Simulation summary

We ran DFT-PBEsol on RuCuAl4 [R-3m] and found that its lowest optical-branch frequency at the BZ center (negative for an imaginary mode) is 93.84 cm⁻¹, its basal-plane ρ$_e$-ph at 300 K is 12.24 uOhm cm, its c-axis resistivity due to electron-phonon scattering at 300 K is 32.85 uOhm cm, its electron-phonon coupling parameter is 0.427 and its electron MFP at 300 K is 8.500 nm.

We ran DFT-PBEsol on LuCuSnS$_3$ [P2$_1$/m] and found that its E$_{form}$ is -1.1 eV/atom.

We ran SevenNet-0 (machine-learned potential) on Li$_2$HgSiS$_3$Se [Cm] and found that its incompressibility is 31 GPa.

When Ga$_2$TeS$_2$ [I4$_1$md] is calculated with DFT (r2SCAN), the static dielectric constant ε$_0$ is 8.

We ran DFT (LDA) on cristobalite-type boron arsenate (+1.2% biaxial strain in the (110) plane) and found that its volume is 11 A^3/atom. Measurements on unstrained BAsO4 (I-4) find a volume of 11.26 Å³/atom (diffraction).

We ran PET-MAD-S 1.6 (machine-learned potential) on Cd$_3$HgSeS$_2$Te [Cm] and found that its incompressibility is 48 GPa.

We ran rVV10 on SbTeI [P3m1] and found that its volume is 37 A^3/atom. Measurements on SbTeI (C2/m) find a volume of 34.63 Å³/atom (diffraction).

When SrPbWMoO$_8$ [I$\bar{4}$] (on the lattice of BaSrWMoO8) is calculated with DFT (LDA), the calculated band gap is 3.4 eV.

When ScBiSb$_2$Se$_2$Te$_4$ [Pm] (+1.5% biaxial strain in the (010) plane) is calculated with r²SCAN+D3(BJ), the lowest optical-branch frequency at the BZ center (negative for an imaginary mode) is 37.85 cm⁻¹.

We ran PET-OMat-S (machine-learned potential) on Zn$_6$S$_3$Se$_2$Te [R3m] and found that its volume is 23 A^3/atom.

When Ru$_2$Ir [P$\bar{6}$m2] is calculated with DFT-PBEsol, the lattice constant a is 2.702 Å, the length of lattice vector c is 12.87 Å, the ρ is 16.09 g/cm^3 and the average nearest-neighbor distance is 2.640 Å.

We ran hybrid DFT (HSE06) on BaPdPO$_6$ [P312] and found that its incompressibility is 120 GPa.

When HgZnPb$_2$Bi$_4$ [I$\bar{4}$] is calculated with DFT (LDA), the E$_{form}$ is 0.2 eV/atom.

We ran GFN1-xTB (tight binding) on TiRh7 [Fm-3m] (+3% biaxial strain in the (001) plane) and found that its volume is 15 A^3/atom.

When AgIn$_2$PSe$_2$ [I$\bar{4}$m2] (+1% biaxial strain in the (001) plane) is calculated with DFT-PBEsol, the lowest optical-branch frequency at the BZ center (negative for an imaginary mode) is 31.63 cm⁻¹.

When Pb₂Sn₂SeSTe₂ [Pm] is calculated with DFT-PBEsol (remark: without LO-TO splitting), the highest optical phonon frequency at Γ is 158 cm⁻¹.

We ran DFT-PBEsol on Ta$_{10}$CoCu [C2/m] and found that its volume is 17 A^3/atom.

When RbCsSc2S4 [P-6m2] is calculated with hybrid DFT (HSE06), the calculated min. direct gap is 3.610 eV.

When Sc$_2$Hf$_2$O$_7$ [Fd$\bar{3}$m] is calculated with SCAN+rVV10 (remark: doubtful), the hole effective mass (harmonic mean over directions) is 0.787 m_e.

When MgAuCuGa [F$\bar{4}$3m] is calculated with rVV10+SOC, the DOS within ~0.2 eV of E$_F$ is 0.251 states/eV per atom, the mean Fermi velocity ⟨v$_F$⟩ is 11.07 10⁵ m/s, the elastic stiffness constant C$_{11}$ is 83.06 GPa, the elastic stiffness constant C$_{12}$ is 84.59 GPa and the elastic stiffness constant C$_{44}$ is 31.56 GPa.

When aluminium arsenide (AlAs) (at 6 GPa) is calculated with DFT-PBEsol, the arithmetic mean of the Voigt and Reuss shear moduli is 39.09 GPa, the VRH Young's modulus is 103.4 GPa, the elastic stiffness constant C$_{11}$ is 130.1 GPa, the elastic stiffness constant C$_{12}$ is 80.20 GPa and the elastic stiffness constant C$_{44}$ is 52.86 GPa. Experimentally, AlAs (F-43m) at ambient pressure has a shear modulus of 42.4 GPa and a Young's modulus of 116 GPa. Experimentally, AlAs (zinc blende, F-43m) at ambient pressure has a C11 of 119.3 GPa (300 K) and a C44 of 57.2 GPa (300 K). Experimentally, AlAs (zincblende, F-43m) at ambient pressure has a C12 of 57.5 GPa.

When TiNi$_5$ [Cmmm] (-1% uniaxial strain along [001]) is calculated with MEAM (force field) (remark: without LO-TO splitting), the highest optical phonon frequency at Γ is 346 cm⁻¹.

When 1T-HfSe2 [P-3m1] (+0.8% uniaxial strain along [1-100]) is calculated with rev-vdW-DF2, the strain energy is 0.574 meV per atom and the uniaxial stress σ (positive in tension) is 0.940 GPa.

When Ba$_2$Zn$_2$SiAl [P$\bar{6}$m2] (on the lattice of Ba2Zn2SiSn) is calculated with PBEsol+D3, the DOS within ~0.2 eV of E$_F$ is 0.634 states/eV per atom.